formula & symmetry & system & method & remark & V/N [Å^3/atom] & measured \\
\hline
K$_2$CaZnSTe$_2$ & Cm & - & LDA & - & 31.0 & - \\
SnO$_2$ & P2$_1$/c & - & optB88-vdW & doubtful: it relaxed to a cell whose proportions differ from the given one's by over 8% & 12.0 & SnO2 (P42/mnm): volume 11.92 Å³/atom (diffraction) \\
Ta$_2$Co & I4/mcm & +1% biaxial strain in the (110) plane & r2SCAN & - & 15.4 & unstrained Ta2Co (I4/mcm): volume 15.49 Å³/atom (diffraction) \\
V$_3$Mn$_6$ZnCd$_2$ & Cmmm & - & PBEsol & doubtful & 13.1 & - \\